Within PBEsol, Al3RuLa (space group Pm-3m) is found to have a νH of 0.254, a longitudinal acoustic velocity (polycrystalline average) of 5.759 km/s, a S-wave velocity of the polycrystalline material of 3.308 km/s and a Debye temperature from elastic constants of 399.3 K.
Within HISS, fluorite-type NiSi2 is found to have a νH of 0.349, a longitudinal acoustic velocity (polycrystalline average) of 7.149 km/s, a S-wave velocity of the polycrystalline material of 3.446 km/s and a Debye temperature from elastic constants of 493.7 K.
MgCu2-type V2Zr was studied in PBEsol, where its νH equals 0.457, its longitudinal acoustic velocity (polycrystalline average) equals 5.019 km/s, its S-wave velocity of the polycrystalline material equals 1.418 km/s and its Debye temperature from elastic constants equals 191.5 K. Measurements on V2Zr (Fd-3m) find a Debye temperature of 229.5 K (polycrystal, 295 K, from elastic constants, resonant ultrasound spectroscopy).
purple plague (Al2Au) (space group Fm-3m) was studied in r2SCAN, where its νH equals 0.331, its longitudinal acoustic velocity (polycrystalline average) equals 4.835 km/s, its S-wave velocity of the polycrystalline material equals 2.431 km/s and its Debye temperature from elastic constants equals 309.4 K. Measurements on it find a Debye temperature of 192 K (from 197Au recoil-free fraction, Mössbauer recoil-free fraction).
rock-salt ZrC was studied in PBEsol, where its νH equals 0.209, its longitudinal acoustic velocity (polycrystalline average) equals 8.312 km/s, its S-wave velocity of the polycrystalline material equals 5.043 km/s and its Debye temperature from elastic constants equals 710.3 K. Experimentally, ZrC (Fm-3m) has a Poisson's ratio of 0.196 (cubic, polycrystal, 293 K), a longitudinal speed of sound of 8.24 km/s (298 K) and a Debye temperature of 649 K (calorimetric, per gram-atom of alloy, low-temperature heat capacity).
Within SevenNet-l3i5 (machine-learned potential), La3YO (space group Pm-3m) is found to have a νH of 0.369, a longitudinal acoustic velocity (polycrystalline average) of 3.475 km/s, a S-wave velocity of the polycrystalline material of 1.583 km/s and a Debye temperature from elastic constants of 174.6 K.
Within r2SCAN, ZrTiCo4 (space group F-43m) is found to have a νH of 0.295, a longitudinal acoustic velocity (polycrystalline average) of 6.526 km/s, a S-wave velocity of the polycrystalline material of 3.517 km/s and a Debye temperature from elastic constants of 502.1 K.
Within PET-OMat-S (machine-learned potential), Ni4ZrMg (space group F-43m) is found to have a νH of 0.283, a longitudinal acoustic velocity (polycrystalline average) of 5.894 km/s, a S-wave velocity of the polycrystalline material of 3.240 km/s and a Debye temperature from elastic constants of 453.1 K.
Within PET-MAD-S 1.6 (machine-learned potential), InPd4Li (space group F-43m) is found to have a νH of 0.344, a longitudinal acoustic velocity (polycrystalline average) of 4.332 km/s, a S-wave velocity of the polycrystalline material of 2.114 km/s and a Debye temperature from elastic constants of 275.5 K.
C15 Laves phase V2Ta was studied in PBEsol, where its νH equals 0.411, its longitudinal acoustic velocity (polycrystalline average) equals 4.974 km/s, its S-wave velocity of the polycrystalline material equals 1.932 km/s and its Debye temperature from elastic constants equals 266.8 K. Measurements on it find a Poisson's ratio of 0.375 (300 K, resonant ultrasound spectroscopy) and a Debye temperature of 295 K (polycrystal, from elastic constants, resonant ultrasound spectroscopy).
ordered Fe3Si0.5Ge0.5 (space group P-4m2) ((2+2) SL) was studied in r2SCAN, where its νH equals 0.287, its longitudinal acoustic velocity (polycrystalline average) equals 6.159 km/s, its S-wave velocity of the polycrystalline material equals 3.369 km/s and its Debye temperature from elastic constants equals 488.4 K.
Within PBEsol, rock-salt InAs (space group Fm-3m) is found to have a νH of 0.326, a longitudinal acoustic velocity (polycrystalline average) of 3.975 km/s, a S-wave velocity of the polycrystalline material of 2.019 km/s and a Debye temperature from elastic constants of 238.3 K. Experiment gives InAs (F-43m) a Poisson's ratio of 0.3, a longitudinal speed of sound of 4.2 km/s and a transverse speed of sound of 2.35 km/s. Experiment gives InAs (sphalerite, F-43m) a Debye temperature of 249 K.